Computed values

CaCu2Al3 in P6/mmm; r2SCAN meta-GGA; calculated band gap 0.0 eV
LiBiOS in Pca21; r2SCAN+rVV10; calculated band gap 1.2 eV
BaCu6Sn2 in No. 123; HSE06 hybrid DFT; calculated band gap 0.0 eV
AcCrOSe2 in No. 12; HSE06 hybrid DFT; calculated band gap 0.2 eV
Fe5Co2 in No. 166; r2SCAN meta-GGA; calculated band gap 0.0 eV
Ru2InP in Pmmn; HSE06 hybrid DFT; calculated band gap 0.0 eV
C7H5Cl3O in No. 14; HSE06 hybrid DFT; calculated band gap 5.0 eV
Sr3Ce2PuN6 in No. 12; HSE06 hybrid DFT; calculated band gap 1.4 eV
CsKTlSb in No. 38; r2SCAN+rVV10; calculated band gap 0.4 eV
Ba2Pt3NbO12 in No. 5; HSE06 hybrid DFT; calculated band gap 0.0 eV
K2CeDySe4 in P2/m; HSE06 hybrid DFT (remark: 4f levels left out); calculated band gap 2.8 eV
Ba4Sm2Cu2O9 in P-4n2; HSE06 hybrid DFT (remark: 4f levels left out); calculated band gap 3.6 eV
RbTiVBr6 in No. 15; HSE06 hybrid DFT; calculated band gap 2.2 eV
V5O12 in C2; HSE06 hybrid DFT; calculated band gap 2.6 eV
Zn2AsCl in No. 122; HSE06 hybrid DFT; calculated band gap 2.3 eV
CaZn2As2 in No. 164; GW (G₀W₀@r2SCAN); calculated band gap 1.5 eV
SrIr4In2Ge4 in No. 121; HSE06 hybrid DFT; calculated band gap 0.5 eV; vs measured: band gap = 0.25 eV (optical)
LiGdP4O12 (lithium gadolinium tetraphosphate) in No. 15; HSE06 hybrid DFT; calculated band gap 8.1 eV
C3H7N4Cl in C2/c; HSE06 hybrid DFT; calculated band gap 5.4 eV
BiIn3Te4 in No. 139; HSE06 hybrid DFT; calculated band gap 0.0 eV
K2Ba(NO2)4 in No. 12; HSE06 hybrid DFT; calculated band gap 4.2 eV
Ca6VN5 in No. 193; HSE06 hybrid DFT; calculated band gap 2.1 eV
Sc2Mn in No. 139; r2SCAN meta-GGA; calculated band gap 0.0 eV
GdCd4O(BO3)3 in No. 8; HSE06 hybrid DFT; calculated band gap 3.7 eV
ScUTe3 in No. 63; r2SCAN+rVV10; calculated band gap 0.0 eV
Na3FeS3 in No. 14; HSE06 hybrid DFT; calculated band gap 2.8 eV
Y5Ga2Sb in No. 140; r2SCAN meta-GGA; calculated band gap 0.0 eV
In2BiSe in I41/amd; HSE06 hybrid DFT; calculated band gap 0.0 eV
Ba2MgS2Cl2 in No. 139; HSE06 hybrid DFT; calculated band gap 3.5 eV
Tl2Ni3PtS6 in No. 164; r2SCAN meta-GGA; calculated band gap 0.5 eV
Na4CuPoO6 in No. 15; HSE06 hybrid DFT; calculated band gap 2.3 eV
Sb2S in No. 164; HSE06 hybrid DFT; calculated band gap 0.0 eV